DFT (LDA) predicts that Mg3Zn2Se5 (I-4m2) has a mean electron effective mass of 0.14 m_e.
DFT-PBEsol gives TiCu3 (Pm-3m, no. 221) (remark: without LO-TO splitting) a highest zone-center phonon frequency of 239 cm-1.
TM gives Sr4GeTeI2 (P2/m, no. 10) a formation energy of -1.42 eV/atom.
PET-OMAD-S (machine-learned potential) gives Ta2WMoC4 (P3m1, no. 156) (remark: without LO-TO splitting) a highest zone-center phonon frequency of 689 cm-1.
DFT-PBEsol predicts that KGeO3 (P4mm) (on the lattice of KSnO3) (remark: doubtful: the average over energy may be far from the value at the Fermi level itself, and can even change the other way) has a density of states within about 0.2 eV of the Fermi level of 1.699 states/eV per atom.
DFT-PBEsol predicts that Cd2ScBiO6 (R3, no. 146) has a formation energy of -1.66 eV/atom.
MACE-MPA-0 (machine-learned potential) predicts that Na2Pd3O4 (Immm, no. 71) (uniaxially strained by +1% along [001]) has a volume of 12.7 Å³/atom.
PET-OMAD-S (machine-learned potential) gives NbP2 (C2/m, no. 12) a lowest optical phonon at the zone centre (negative if imaginary) of 158.5 cm⁻¹.
GFN1-xTB (tight binding) gives Al6PAs5 (P-4m2, no. 115) (remark: without LO-TO splitting) a highest zone-center phonon frequency of 413 cm-1.
DFT-HSE06 predicts that Ta3ZrN4 (P-6m2, no. 187) has a calculated band gap of 0.00 eV.
rVV10 predicts that Sr2Ca2IBr7 (Cm, no. 8) has a hole mass (harmonic mean over directions) of 0.981 m_e, a shear modulus (Hill average) of 7.65 GPa, a Young's modulus (Hill average) of 19.73 GPa, a highest zone-centre vibration of the computed cell of 210.6 cm⁻¹, an energy of mixing from SrCaI4 and SrCaBr4 in the P2/m structure of 3.971 meV/atom and a Poisson's ratio (Hill average) of 0.289.
r²SCAN+D3(BJ)-ATM gives LaBi2O4Br (P4/mmm, no. 123) a volume of 18.3 Å³/atom.
DFT-PBEsol predicts that ZrGa2 (P6/mmm) (remark: without LO-TO splitting) has a highest zone-center phonon frequency of 300 cm-1.
PET-MAD-S 1.6 (machine-learned potential) predicts that cubic CaGeO3 perovskite (Pm-3m, no. 221) (remark: without LO-TO splitting) has a highest zone-center phonon frequency of 704 cm-1.
DFT-r2SCAN gives TiNbGe (P4/nmm) a phonon-limited resistivity at 300 K of 21.6 μΩ cm.
DFT-PBEsol predicts that Zr2W3Al (R-3m, no. 166) (remark: doubtful) has a resistivity times mean free path, ρλ (along c) of 12.18 10⁻¹⁶ Ω m².
rev-vdW-DF2 predicts that Mg3La (P63/mmc, no. 194) has a volume of 27.9 Å³/atom. As measured, Mg3La (Fm-3m) has a volume of 26.29 Å³/atom (diffraction).
HSE12s gives HfV3P2 (I4mm) a calculated band gap of 0.00 eV.
r²SCAN+D3(BJ) gives HfSnS2Se2 (P-3m1, no. 164) (-1.5% biaxial strain in (0001), no Poisson relaxation) a mean distance to the nearest neighbour of 2.603 Å, a shortest distance from S to its first shell of neighbours of 2.565 Å and a longest distance from S to its first shell of neighbours of 2.565 Å.
DFT-PBEsol gives BaAg2P4 (Fddd, no. 70) (remark: without LO-TO splitting) a highest zone-center phonon frequency of 432 cm-1.
DFT-HSE06 gives GeO (P213, no. 198) a highest zone-centre vibration of the computed cell of 468.8 cm⁻¹.
WC gives Na3LuI6 (R3, no. 146) a volume of 37.8 Å³/atom.
DFT-PBEsol gives AgSnGaF6 (P312) (on the lattice of NaSnGaF6) a calculated band gap of 2.40 eV.
DFT-r2SCAN predicts that AgRuAu2 (I-4m2, no. 119) has a formation energy of 0.36 eV/atom.